DFT results

Hf2ZrSnO8 (space group R3m); GGA-PBE; harmonic average of the effective mass of holes over crystal directions: 0.956 m0
Al2BaO6Sn (space group Imm2); GGA-PBE; harmonic average of the effective mass of holes over crystal directions: 0.934 m0
WMoO6, sheet, +2.4% biaxial strain in its plane; GGA-PBEsol; harmonic average of the effective mass of holes over crystal directions: 1.273 m0; total energy per atom referenced to zero strain: 11.34 meV per atom
AlN2Sc (space group P4/mmm), shear strain of +3% between the [100] and [001] directions; optB86b-vdW; harmonic average of the effective mass of holes over crystal directions: 0.324 m0; total energy per atom referenced to zero strain: 5.667 meV per atom; shear stress: 6.017 GPa
Al2GaO6Sc (space group R3); GGA-PBEsol (remark: doubtful); harmonic average of the effective mass of holes over crystal directions: 1.121 m0
SnO2 (space group Pbcn), on the lattice of TiO2; GGA-PBE (remark: doubtful); harmonic average of the effective mass of holes over crystal directions: 1.551 m0
AlBi3O6 (space group Cm); GGA-PBE (remark: doubtful); harmonic average of the effective mass of holes over crystal directions: 0.902 m0
Ge2Sc2Se5, atomically thin sheet, isotropic in-plane strain of -1%; GGA-PBE (remark: doubtful); harmonic average of the effective mass of holes over crystal directions: 0.473 m0
CdMgTe2 (space group R3m), (0001) biaxial strain, ε = -2%; GGA-PBE; harmonic average of the effective mass of holes over crystal directions: 0.267 m0
BaHgGeSe4 (space group Ama2), +5.4% shear strain between [001] and [010]; LAK; harmonic average of the effective mass of holes over crystal directions: 0.817 m0
Li2NbO6V (space group Amm2); GGA-PBE (remark: doubtful); harmonic average of the effective mass of holes over crystal directions: 3.147 m0
BaO2STi (space group Pm), -2.4% [010] uniaxial strain; GGA-PBE; harmonic average of the effective mass of holes over crystal directions: 0.707 m0; total energy per atom referenced to zero strain: 3.085 meV per atom; longitudinal stress in uniaxial tension (+) or compression (−): -2.176 GPa
CaF4Mg (space group Cmc21), 4 GPa; GGA-PBE (remark: doubtful); harmonic average of the effective mass of holes over crystal directions: 5.411 m0
La2YAl3O9 (space group Cmmm), +2.4% biaxial strain in the (001) plane; GGA-PBEsol (remark: doubtful); harmonic average of the effective mass of holes over crystal directions: 0.852 m0
GeMg2O6Sn (space group R3), -1% [11-20] uniaxial strain; revPBE+D3 (remark: doubtful); harmonic average of the effective mass of holes over crystal directions: 1.918 m0
GeMg2O6Si (space group R3), (0001) biaxial strain, ε = -1.2%; r²SCAN+D3(BJ); harmonic average of the effective mass of holes over crystal directions: 1.849 m0
K4AgAuBi2 (space group C2/m), +0.5% biaxial strain in the (100) plane; r2SCAN meta-GGA; harmonic average of the effective mass of holes over crystal directions: 1.247 m0; total energy per atom referenced to zero strain: 0.138 meV per atom; average in-plane stress (tensile positive): 0.123 GPa
lithium chromite (space group C2/m); PBEsol+U; harmonic average of the effective mass of holes over crystal directions: 2.294 m0; largest local spin magnetic moment μ_spin: 2.900 Bohr magnetons; vs experiment: LiCrO2 (R-3m): ordered moment = 2.68 μB (for Cr, neutron diffraction)
CdIn2Se4 (space group I-4), on the lattice of ZnIn2Se4; GGA-PBE; harmonic average of the effective mass of holes over crystal directions: 0.211 m0
As4BrClI2Se4, atomically thin sheet, uniaxial strain of +0.75% parallel to the shortest primitive vector; GGA-PBEsol; harmonic average of the effective mass of holes over crystal directions: 1.027 m0; total energy per atom referenced to zero strain: 0.269 meV per atom; uniaxial stress (tension positive): 0.405 N/m
GeO6Si2 (space group C2), -0.8% [001] uniaxial strain; GGA-PBE (remark: doubtful); harmonic average of the effective mass of holes over crystal directions: 3.402 m0
GaLuO3 (space group P63/mmc); GGA-PBE; harmonic average of the effective mass of holes over crystal directions: 1.178 m0
InO6ScY2 (space group R3), (10-10) biaxial strain, ε = -2%; GGA-PBEsol (remark: doubtful); harmonic average of the effective mass of holes over crystal directions: 2.529 m0
PbSe (space group Cmcm); rev-vdW-DF2 (remark: doubtful); harmonic average of the effective mass of holes over crystal directions: 0.168 m0; vs experiment: PbSe (Fm-3m): hole mass = 0.34 m_e (weighted average)